formula; symmetry; theory; result; expt.
HfO2: monoclinic HfO2 with 3 C, 1 F and 1 H added, and 3 O removed, in charge state +2, structure f539df; -; r2SCAN; energy relative to the initial configuration -0.66 eV; -
CsMgCl₃; P6₃/mmc; HSE06; theoretical smallest valence-to-conduction band separation at the same k-point 6.80 eV; band gap = 8.5 eV